Q: What does G₀W₀@r2SCAN give for tetragonal perovskite barium titanate?
A: The electron complexity factor (G0W0) is 2.9, the smallest principal electron effective mass (G₀W₀) is 0.49 m0, the me* (G0W0, heaviest direction) is 11.48 m0, the assured electron complexity factor (G0W0) is 2.5 and the assured G0W0 electron DOS effective mass is 1.30 m0.

Q: What does r²SCAN give for a (100) slab of spinel hafnium(IV) nitride?
A: The specific surface energy is 1.4 J/m².

Q: What does r2SCAN+rVV10 give for SnAl2Te (space group I-42d)?
A: The calculated Eg (direct) is 1.40 eV.

Q: What does r²SCAN give for B2 RuTi?
A: The heat of formation is -0.8 eV per atom.
Experimentally, it has a formation enthalpy of -154 kJ/mol (by calorimetry).

Q: What does HSE06 give for GeNbO4 (space group I41/amd)?
A: The highest zone-centre vibrational wavenumber from HSE06, excluding the LO shift is 935 cm^-1, the Raman scattering efficiency of the strongest peak above 50 cm⁻¹ (HSE06) is 317.6 10⁻⁹ per cm and steradian, the total Raman dS/dΩ (HSE06, non-LO modes with ω > 50 cm⁻¹) is 847.6 10⁻⁹ per cm and steradian and the area of the most intense Raman band as a percentage of the total spectral area (HSE06) is 37 %.

Q: What does r²SCAN give for lithium yttrium tungstate (space group P2/c)?
A: The ρ is 6.73 g/cc, the energy above the convex hull of competing phases is -13 meV/atom and the atomization energy per atom is 6.45 eV per atom.
In experiments on it, the density is 6.73 g/cm³ (wolframite type, single crystal).

Task: estimate the r2SCAN+rVV10 result for the (0001) surface of SrIn2 (space group P63/mmc).
Answer: specific surface energy 0.9 J/m²

Task: estimate the r²SCAN result for a (120) slab of AlMg2CuSe4 (space group Pmn21).
Answer: specific surface energy 0.5 J/m²

Q: What does r2SCANh give for Sn2TiO6 (space group P42/mnm)?
A: The heat of formation is -2.3 eV per atom.

Task: estimate the r2SCAN+rVV10 result for a (111) slab of tellurium hexafluoride (space group Pnma).
Answer: specific surface energy 0.1 J/m²

Q: What does r²SCAN give for a (103) slab of Fe2DySi2 (space group I4/mmm)?
A: The specific surface energy is 1.6 J/m².

Q: What does Ziman's formula (on r2SCAN's electron-phonon coupling, with PBEsol's spin-orbit correction) give for W3Ta (space group Immm)?
A: The (1/ρ)(dρ/dT) of the phonon-limited resistivity at room temperature in r2SCAN with any SOC correction is 0.368 % per K.